When O6PbSe2 (space group P2_1/c, no. 14) is calculated with HSE06, the calculated energy gap is 2.71 eV.
We ran LDA on CaSnO3 (space group Cmcm) and found that its calculated energy gap is 2.88 eV. Experiment gives CaSnO3 (Pnma) a band gap of 4.6 eV (powder, diffuse reflectance).
We ran HSE06 on Cl6In2NaY (space group R3, no. 146) and found that its calculated energy gap is 4.69 eV.
When NbP2Sc (space group R-3m, no. 166) is calculated with PBEsol+DMFT, the calculated energy gap is 0.00 eV.
When LaRu2Ge2 (space group I4/mmm) (on the lattice of LaCo2Ge2) is calculated with r2SCAN+SOC, the calculated energy gap is 0.00 eV.
When ordered Ga0.875Al0.125S (space group P3m1, no. 156) (-0.5% uniaxial strain along [11-20]) is calculated with rVV10, the calculated energy gap is 1.25 eV.
We ran r²SCAN on Y2ZrScP2 (space group Immm) (-1.6% biaxial strain in the (001) plane) and found that its calculated energy gap is 0.00 eV.
When CaLaNiRh (space group Amm2, no. 38) is calculated with PBEsol+DMFT, the calculated energy gap is 0.00 eV.
When ordered In0.25Al0.75Sb (space group P-43m, no. 215) is calculated with DD-RSH-CAM, the calculated energy gap is 1.42 eV.
When As2BaHfO8 (space group C2/m, no. 12) is calculated with evGW@r2SCAN, the calculated energy gap is 7.69 eV.
We ran HSEsol+SOC on NiSi (space group P4/nmm) (on the lattice of PdSi) and found that its calculated energy gap is 0.00 eV. When unstrained NiSi (Pnma) is measured, the band gap is 0 eV (metallic, no gap).
When Cu2MgS4Si (space group I-42m, no. 121) (+1.5% biaxial strain in the (001) plane) is calculated with r²SCAN, the calculated energy gap is 2.05 eV. As measured, unstrained Cu2MgS4Si (Pmn21) has a band gap of 3.2 eV (powder, UV/Vis/NIR diffuse reflectance).